We ran r2SCAN+rVV10 on Y2GeSe (R-3m) and found that its bare plasma frequency ωpl is 2.12 eV, its rms Fermi velocity ⟨v_F²⟩^(1/2) is 5.67 ×10⁵ m/s, its product of electrical resistivity ρ and carrier mean free path λ is 64.0 ×10⁻¹⁶ Ω m², its plasma frequency along the direction where it is lowest is 1.91 eV, its maximum plasma frequency is 2.21 eV and its ρλ along the most favorable axis is 59.1 ×10⁻¹⁶ Ω m². We ran r2SCAN on NiPt2Te4 (C2/m) and found that its hyperbolic spectral bandwidth Δ(ħω) is 0.00 eV and its mean interband ε″ (800–2500 nm) is 56. We ran r2SCAN on YPt3Ga2 (P6/mmm) and found that its occupation n_4p per Ga atom is 2.3 and its Ga 4p-band center vs. EF (occupied states) is -4.38 eV. We ran HSE06 on KNiPaTe3 (P21/m) and found that its calculated band gap Eg is 0.76 eV. We ran r2SCAN on Y3Mg3CuGa2 (P-62m) (remark: metallic, and in good metals electrons carry most of the heat) and found that its Pugh's ductility index (B/G) is 1.47, its vl is 5.22 km s⁻¹, its transverse speed of sound is 3.12 km s⁻¹, its mean sound velocity vm is 3.45 km s⁻¹, its Debye temperature θD is 366 K and its κ_min is 0.81 W/(m K). We ran GW (G0W0@r2SCAN) on SeS (C2) and found that its calculated band gap Eg is 2.68 eV. When CeCoAl (C2/m) is calculated with r2SCAN, the elastic stiffness C11 is 108 GPa, the elastic stiffness C12 is 54.6 GPa, the elastic stiffness C13 is 57.0 GPa, the elastic stiffness C22 is 158 GPa, the elastic stiffness C23 is 55.3 GPa and the elastic stiffness C33 is 228 GPa. We ran HSE06 on rhombohedral BiI3 and found that its calculated direct band gap is 3.09 eV, its calculated Eg^SOC is 1.80 eV and its calculated minimum vertical band gap in the presence of SOC is 1.88 eV. In experiments on BiI3 (R-3), the smallest direct gap is 1.96 eV (single crystal, spectroscopic ellipsometry) and the band gap is 1.7 eV. We ran r2SCAN+rVV10 on RbTlOsCl6 (C2) and found that its average electron effective mass is 47.00 m_e. We ran r2SCAN on GeRuSe (Pmn21) and found that its hole effective mass along the c axis is 1.1 m_e, its b-axis hole mass mh,b is 1.1 m_e and its a-axis hole effective mass is 1.6 m_e. We ran r2SCAN+rVV10 on C9H12BIO5 (P-1) and found that its occupation n_2p per O atom is 4.5, its band center ε_2p − E_VBM of occupied O states is -4.87 eV, its occupation n_5p per I atom is 4.9 and its band center ε_5p − E_VBM of occupied I states is -1.71 eV. We ran r2SCAN on YUPt6 (P4/mmm) and found that its reflectance (λ = 450 nm) is 62 %, its reflectance (λ = 550 nm) is 57 %, its reflectance (λ = 633 nm) is 52 % and its reflectance (λ = 650 nm) is 51 %. We ran r2SCAN on Ti4Mn3Al (P4/mmm) and found that its d(log moment)/d(log volume) is 3.90 and its bulk modulus under hydrostatic loading is 131 GPa. We ran r2SCAN+U on Fe2Al9Si4O24 (C2/m) and found that its occupation n_3d per Fe atom is 5.9, its band center ε_3d − E_VBM of occupied Fe states is -5.65 eV, its occupation n_3p per Al atom is 0.7, its band center ε_3p − E_VBM of occupied Al states is -6.35 eV, its occupation n_3p per Si atom is 0.9 and its band center ε_3p − E_VBM of occupied Si states is -6.99 eV. When FrAuCl4 (C2/c) is calculated with r2SCAN+rVV10, the electron effective mass along a is 1.0 m_e, the electron effective mass me* along the b direction is 3.9 m_e and the conduction-band effective mass normal to the (001) plane is 27 m_e. When C24H20AsI (I-4) is calculated with r2SCAN+rVV10, the E_hull is 183 meV atom⁻¹, the cohesive energy is 5.10 eV atom⁻¹, the ρ is 1.76 g/cm³ and the DFT+SOC formation energy is 0.038 eV atom⁻¹. We ran r2SCAN + SOC on Ag2CdSiSe4 (I-42m) and found that its magnitude of the valence-band spin splitting is 0.00 meV, its conduction-band spin splitting is 0.00 meV and its spin-splitting strength α in the conduction band is 0.11 eV Å. We ran r2SCAN shifted to the HSE06 gap on LiAgPdCl6 (P42nm) and found that its calculated excess of the optical onset over the energy gap is 0.03 eV, its direct absorption edge (α = 10 μm⁻¹) is 1.16 eV, its direct absorption coefficient at 589 nm is 47 per μm and its photovoltaic efficiency limit of a 0.5 μm film from direct optical transitions is 32.4 %. When YAuAl2 (Cmcm) is calculated with r2SCAN, the formation energy from the elements is -0.73 eV atom⁻¹. We ran r2SCAN+U on Ag2NiInF7 (Imma) and found that its b-axis hole mass mh,b is 22 m_e, its hole effective mass along the c axis is 40 m_e and its a-axis hole effective mass is 42 m_e. When C6H11BrO2 (P21/c) is calculated with r2SCAN+rVV10, the electron effective mass me* along the b direction is 4.5 m_e and the effective mass of electrons at an angle of 16° to the normal of the (100) plane is 9.4 m_e. We ran r2SCAN on ordered Pt3In0.75Ga0.25 (P4/mmm) and found that its mean interband ε″ (800–2500 nm) is 27. We ran r2SCAN on ZrRhIrIn (I-4m2) and found that its bare Drude plasma energy is 4.79 eV, its minimum principal-axis bare plasma energy ħω_p,min is 1.79 eV, its energy of the lowest-lying plasmon is 13.62 eV, its percentage of solar radiation absorbed by an opaque slab is 44 %, its visible light transmission (VLT) through a 10 nm film is 20 % and its hyperbolic spectral bandwidth Δ(ħω) is 0.95 eV. We ran r2SCAN on ErBi2O4Br (P4/mmm) and found that its occupation n_2p per O atom is 5.0, its band center ε_2p − E_VBM of occupied O states is -2.50 eV, its occupation n_4p per Br atom is 5.5 and its band center ε_4p − E_VBM of occupied Br states is -1.78 eV.